Calculated properties

Calculations on Pd<sub>5</sub>Ba (#191) with DFT (r2SCAN) yield a mean atomic volume of 19.3 Å³ per atom.

Calculations on Y<sub>3</sub>CeK<sub>4</sub>S<sub>8</sub> (#166) with r²SCAN+rVV10 yield a mean atomic volume of 26.1 Å³ per atom.

Calculations on Rb2LiCaF6 (P4/mmm) with DFT (r2SCAN) yield a mean atomic volume of 15.8 Å³ per atom.

Calculations on Ga<sub>7</sub>Ca<sub>2</sub>Ge (#115) with DFT (r2SCAN) yield a mean atomic volume of 20.2 Å³ per atom.

Calculations on Sc6ZrIn (P4/mmm) with DFT (r2SCAN) yield a mean atomic volume of 23.8 Å³ per atom.

Calculations on RuY<sub>2</sub>Si (#11) with DFT (r2SCAN) yield a mean atomic volume of 22.0 Å³ per atom.

Calculations on Cr<sub>2</sub>CeTlO<sub>8</sub> (#12) with r²SCAN+U yield a mean atomic volume of 18.3 Å³ per atom.

Calculations on UNa<sub>2</sub>O<sub>4</sub> (#56) with DFT (r2SCAN) yield a mean atomic volume of 14.9 Å³ per atom. As measured, it has a volume of 14.49 Å³/atom (diffraction).

Calculations on Ba<sub>2</sub>P<sub>2</sub>O<sub>7</sub> (#38) with DFT (r2SCAN) yield a mean atomic volume of 16.4 Å³ per atom. In the lab, Ba2P2O7 (Pnma) shows a volume of 16.36 Å³/atom (296 K, diffraction).

With r²SCAN+rVV10, we obtain for TlSrSmBr6 (P-31c) a mean atomic volume of 37.8 Å³ per atom.

Calculations on Al<sub>4</sub>RuLaSi<sub>2</sub> (#123) with DFT (r2SCAN) yield a mean atomic volume of 18.2 Å³ per atom.

Calculations on Cr<sub>8</sub>WTa<sub>3</sub> (#156) with DFT (r2SCAN) yield a mean atomic volume of 13.5 Å³ per atom.

With DFT (r2SCAN), we obtain for Mg<sub>2</sub>Sr<sub>2</sub>Ba (#127) a mean atomic volume of 41.2 Å³ per atom.

Calculations on CuYSrS<sub>3</sub> (#11) with DFT (r2SCAN) yield a mean atomic volume of 22.7 Å³ per atom.

Calculations on HfCoRhCu (Pmmm) with DFT (r2SCAN) yield a mean atomic volume of 13.8 Å³ per atom.

Calculations on BiMgNa (#129) with r²SCAN+rVV10 yield a mean atomic volume of 28.4 Å³ per atom.

Calculations on WV<sub>14</sub>Ti (#65) with DFT (r2SCAN) yield a mean atomic volume of 13.7 Å³ per atom.

With r²SCAN+U, we obtain for Np<sub>2</sub>YO<sub>6</sub> (#2) a mean atomic volume of 13.0 Å³ per atom.

Calculations on SnAuBa (#187) with DFT (r2SCAN) yield a mean atomic volume of 31.3 Å³ per atom.

Calculations on CrPt6Zn (P4/mmm) with DFT (r2SCAN) yield a mean atomic volume of 14.8 Å³ per atom.

With r²SCAN+rVV10, we obtain for Rb2PbUSe4 (P2/m) a mean atomic volume of 32.2 Å³ per atom.

With DFT (r2SCAN), we obtain for CoHfAs (#216) a mean atomic volume of 16.0 Å³ per atom.

Calculations on Rb<sub>5</sub>CsO<sub>2</sub> (#38) with r²SCAN+rVV10 yield a mean atomic volume of 53.3 Å³ per atom.

With r²SCAN+rVV10, we obtain for IrBa<sub>2</sub>S (#11) a mean atomic volume of 31.0 Å³ per atom.